According to DFT-PBE, a 2D sheet of GaS (strained +2.4% along both in-plane axes) (remark: without LO-TO splitting) has a highest optical phonon frequency at Γ of 341 cm⁻¹.
According to DFT (LDA), trigonal ordered ZnSe0.5Te0.5 (P3m1, trigonal) (uniaxial strain ∥ [0001]: +3%, transverse dimensions constant) (remark: without LO-TO splitting) has a highest optical phonon frequency at Γ of 204 cm⁻¹.
At the SevenNet-l3i5 (machine-learned potential) level, trigonal Ba2SrHf3O9 (P-3m1, trigonal) (remark: without LO-TO splitting) shows a highest optical phonon frequency at Γ of 790 cm⁻¹.
At the DFT-r2SCAN level, trigonal In6SbAs2P3 (P31m, trigonal) (remark: without LO-TO splitting) shows a highest optical phonon frequency at Γ of 310 cm⁻¹.
According to DFT-PBE, cubic CaF2 (ε_biax = +2% in the (001) plane, all other strains zero) (remark: without LO-TO splitting) has a highest optical phonon frequency at Γ of 301 cm⁻¹. When unstrained CaF2 (fluorite, Fm-3m) is measured, the highest zone-centre phonon is 323 cm⁻¹ (single crystal, 300 K, Raman spectroscopy).
At the DFT-PBEsol level, hexagonal LaZn3Si2 (P6/mmm, hexagonal) (remark: without LO-TO splitting) shows a highest optical phonon frequency at Γ of 322 cm⁻¹.
According to DFT-PBEsol, trigonal Cd3SSeTe (P3m1, trigonal) (remark: without LO-TO splitting) has a highest optical phonon frequency at Γ of 280 cm⁻¹.
At the PET-OMat-S (machine-learned potential) level, tetragonal Fe3Co3Pb2C2 (P-4m2, tetragonal) (remark: without LO-TO splitting) shows a highest optical phonon frequency at Γ of 647 cm⁻¹.
According to DFT-PBEsol, In2AlAs2Sb (P3m1) (at 1 GPa) (remark: without LO-TO splitting) has a highest optical phonon frequency at Γ of 309 cm⁻¹.
According to DFT-PBE, TiSiC2 (P3m1) (+2% biaxial strain in the (0001) plane) (remark: without LO-TO splitting) has a highest optical phonon frequency at Γ of 701 cm⁻¹.
According to DFT-PBE, CsCl-type TiRu (at a pressure of 3 GPa) (remark: without LO-TO splitting) has a highest optical phonon frequency at Γ of 225 cm⁻¹.
According to PBE+D3(BJ), hexagonal SnO2 (P63mc, hexagonal) (ε_biax = +4.5% in the (0001) plane, all other strains zero) (remark: without LO-TO splitting) has a highest optical phonon frequency at Γ of 474 cm⁻¹. Measurements on unstrained SnO2 (rutile, P42/mnm) find a highest zone-centre phonon of 777 cm⁻¹ (single crystal, B2g mode).
At the SevenNet-0 (machine-learned potential) level, tetragonal MoMnNi2 (P4/mmm, tetragonal) (remark: not the ground state; doubtful: it relaxed to a cell whose proportions differ from the given one's by over 8%; without LO-TO splitting) shows a highest optical phonon frequency at Γ of 229 cm⁻¹.
According to DFT-PBE, trigonal Cs2LiPb3I9 (P-3m1, trigonal) (remark: without LO-TO splitting) has a highest optical phonon frequency at Γ of 120 cm⁻¹.
According to PET-MAD-S 1.6 (machine-learned potential), cubic AuScAg2 (Fm-3m, cubic) (remark: without LO-TO splitting) has a highest optical phonon frequency at Γ of 192 cm⁻¹.
According to RPBE, a 2D sheet of CdF2 (remark: without LO-TO splitting) has a highest optical phonon frequency at Γ of 317 cm⁻¹.
According to DFT-r2SCAN, LaB6 (Pm-3m) (on the lattice of EuB6) (remark: without LO-TO splitting) has a highest optical phonon frequency at Γ of 1257 cm⁻¹. When unstrained LaB6 (Pm-3m) is measured, the highest zone-centre phonon is 1258 cm⁻¹ (single crystal, A1g mode, highest of the Raman-active modes, Raman scattering).
According to DFT-PBE, tetragonal ordered Sc0.8Ga0.2N (I4/mmm, tetragonal) (remark: without LO-TO splitting) has a highest optical phonon frequency at Γ of 674 cm⁻¹.
According to GFN1-xTB (tight binding), B1 InN (remark: without LO-TO splitting) has a highest optical phonon frequency at Γ of 256 cm⁻¹. Experimentally, InN (F-43m) has a highest zone-centre phonon of 457 cm⁻¹ (film, Raman scattering).
At the SevenNet-l3i5 (machine-learned potential) level, tetragonal Sr2SbNbO6 (P4/mmm, tetragonal) (remark: without LO-TO splitting) shows a highest optical phonon frequency at Γ of 545 cm⁻¹.
At the DFT-PBE level, monoclinic Mg5ZnO6 (P2/m, monoclinic) (-2.4% uniaxial strain parallel to [001]) (remark: without LO-TO splitting) shows a highest optical phonon frequency at Γ of 623 cm⁻¹.
According to PET-MAD-S 1.6 (machine-learned potential), hexagonal ZrSiC2 (P63mc, hexagonal) (remark: without LO-TO splitting) has a highest optical phonon frequency at Γ of 865 cm⁻¹.
According to DFT-PBEsol, hexagonal YSc (P-6m2, hexagonal) (+1.5% uniaxial strain parallel to [0001]) (remark: without LO-TO splitting) has a highest optical phonon frequency at Γ of 183 cm⁻¹.
At the DFT-PBE level, trigonal AgCuAl2 (P-3m1, trigonal) (remark: without LO-TO splitting) shows a highest optical phonon frequency at Γ of 264 cm⁻¹.
According to SevenNet-0 (machine-learned potential), monoclinic W7Co (C2/m, monoclinic) (remark: not the ground state; without LO-TO splitting) has a highest optical phonon frequency at Γ of 200 cm⁻¹.
According to PET-OMat-S+D3(BJ) (machine-learned potential), rhombohedral Bi2Se3 (+3% equibiaxial strain in (0001)) (remark: without LO-TO splitting) has a highest optical phonon frequency at Γ of 161 cm⁻¹. As measured, unstrained Bi2Se3 (R-3m) has a highest zone-centre phonon of 172.5 cm⁻¹ (Raman).
At the optB88-vdW level, trigonal WSSe (P-3m1, trigonal) (+0.75% uniaxial strain parallel to [11-20]) (remark: without LO-TO splitting) shows a highest optical phonon frequency at Γ of 411 cm⁻¹. In experiments on WSSe (Janus 2H-type monolayer, P3m1), the highest zone-centre phonon is 420 cm⁻¹ (monolayer, 298 K, Raman).
At the PET-OMat-S (machine-learned potential) level, orthorhombic ordered NiIn1.5Al0.5 (Cmmm, orthorhombic) (remark: without LO-TO splitting) shows a highest optical phonon frequency at Γ of 248 cm⁻¹.
According to DFT-PBE, tetragonal Bi2O2Se (I4/mmm, tetragonal) (+1.5% uniaxial strain parallel to [001]) (remark: without LO-TO splitting) has a highest optical phonon frequency at Γ of 418 cm⁻¹.
At the DFT-PBEsol level, tetragonal Ba2RuTiO6 (P4/mmm, tetragonal) (remark: without LO-TO splitting) shows a highest optical phonon frequency at Γ of 659 cm⁻¹.
At the DFT-PBE level, trigonal InGaAlP3 (P3m1, trigonal) (remark: without LO-TO splitting) shows a highest optical phonon frequency at Γ of 421 cm⁻¹.
According to PET-OMat-S+D3(BJ) (machine-learned potential), rhombohedral Zn7S5Se2 (R3m, rhombohedral) (remark: without LO-TO splitting) has a highest optical phonon frequency at Γ of 336 cm⁻¹.